Computed values

Compound	Symmetry	Case	measured	Functional	Result
NaBF4	F-43m	-	NaBF4 (Cmcm): formation enthalpy -1845 kJ/mol (298 K, Kubaschewski's thermochemical tables)	r2SCAN	formation enthalpy -3.03 eV per atom
Na2PtH4	I4/mmm	-	-	r2SCAN+rVV10	rigidity modulus 14.8 GPa; modulus of elasticity 37.7 GPa
Heusler Au2InLu	-	-	-	r2SCAN, from the optical spectrum	intraband plasma energy ħω_p 6.81 eV
rhombohedral LiO3W	R3c	-	-	r2SCAN, from the optical spectrum	intraband plasma energy ħω_p 4.75 eV
trigonal AgS2Sc	P-3m1	-	-	r2SCAN+rVV10	static dielectric constant ε0 22.7
MgPdAl	Pnma	-	-	r2SCAN, from the optical spectrum	intraband plasma energy ħω_p 5.81 eV
tetragonal iron tetranitride (FeN4)	P4/mmm	-	-	r2SCAN	hyperbolic window width ΔE 0.58 eV; CIELAB chroma 7; lightness L* 71; redness (a*) -1; CIELAB yellow-blue coordinate b* 7; planar-surface αs 61 %
orthorhombic AuCsO	Cmcm	-	-	r2SCAN+rVV10	formation enthalpy -0.90 eV per atom
MgAl3Te4I	P-3m1	-	-	HSE06	computed direct gap Eg^dir 1.70 eV
orthorhombic PdY3	Pnma	-	-	r2SCAN, from the optical spectrum	intraband plasma energy ħω_p 1.57 eV
orthorhombic AlLa3S6	Pnn2	-	-	r2SCAN	maximum longitudinal piezoelectric stress coefficient 1.42 C/m2; largest d33 over all crystal orientations 35.5 pC/N; maximum piezoelectric voltage constant g33 151.0 mV m/N; maximum shear-mode piezoelectric charge coefficient 42.1 pC/N; piezoelectric d coefficient for hydrostatic loading 25.9 pC/N; max. k_t² 14.9 %
monoclinic CsO2PS	P21/c	-	-	HSE06	computed direct gap Eg^dir 5.62 eV
ZrHgH2	R-3m	-	-	r2SCAN	formation enthalpy -0.35 eV per atom
rhombohedral CaGeTe2	R-3m	no spin	-	r2SCAN	mean atomic volume 29.9 Å^3/atom
tetragonal GeNi2PY	I4mm	-	-	r2SCAN	phonon-limited electrical resistivity at 300 K in the lowest-resistivity direction 11.20 μΩ-cm; ρ_max/ρ_min over crystal directions 2.04; ρph(77 K) from Ziman's formula with r2SCAN 2.44 μΩ-cm; temperature coefficient of the phonon-limited resistivity at 300 K in r2SCAN 0.37 % per K; electron transport lifetime τtr at 300 K (Drude model, r2SCAN) 12.8 fs; ħω_p (r²SCAN) 4.74 eV
orthorhombic Al2O8PV	Amm2	-	-	r2SCAN, of the electrons alone, at long wavelengths	refractive index 1.832; Δn 0.064
monoclinic HgI4	C2/c	-	-	a learned potential, harmonic, on a structure that the potential relaxed and DFT didn't	frequency of the softest zone-centre optic mode with a machine-learning interatomic potential (negative when imaginary) 11 cm-1; highest Γ-point phonon frequency without LO-TO splitting (machine-learning potential) 160 cm-1; phonon ω_min over cell-doubling q (ML potential, < 0 if imaginary) 6 cm-1; MLIP maximum phonon frequency 166 cm-1
rhombohedral Li2O12RbRe3	R-3	-	-	r2SCAN	ε_inf 2.53; frequency of the lowest Γ-point optical mode 10 cm-1; highest zone-centre phonon wavenumber with the longitudinal-optical (LO) correction 1021 cm-1
PdAg15H2	I4/mmm	element: H	-	r2SCAN, harmonic	one-dimensional root-mean-square displacement of hydrogen at 298 K from r2SCAN 0.228 angstrom
rhombohedral CSc2Tl	R-3m	-	-	r2SCAN	room-temperature resistivity 16.3 μΩ-cm
orthorhombic BMoZn	Cmcm	-	-	r2SCAN	mean atomic volume 11.6 Å^3/atom
orthorhombic thallium(I) arsenate (Tl3AsO4)	Imm2	-	-	DD-r2SCANH with spin-orbit coupling	computed energy band gap 3.63 eV
rhombohedral Br3GeLi	R-3	window: 120 400	-	PBE	position of the strongest Raman peak between 120 and 400 cm⁻¹ 147 cm-1; Raman scattering efficiency of the strongest peak in the 120–400 cm⁻¹ range 1310.5 10⁻⁹ per cm and steradian; total Raman dS/dΩ (non-LO modes, 120–400 cm⁻¹) 1570.5 10⁻⁹ per cm and steradian; integrated intensity of the strongest Raman peak between 120 and 400 cm⁻¹ relative to the total above 50 cm⁻¹ (LO modes excluded) 20 %; maximum phonon frequency ω_max at the Gamma point (no NAC) 230 cm-1
tetragonal BrKO4SZn	P4/n	-	-	r2SCAN	maximum phonon frequency ω_max at the Gamma point (no NAC) 1171 cm-1; frequency of the most intense IR-active mode 1095 cm-1; strongest IR peak intensity normalized to the sum of all IR intensities 55 %; maximum IR mode intensity 2291 km/mol per formula unit; total IR intensity per unit volume 30.36 km/mol per Å³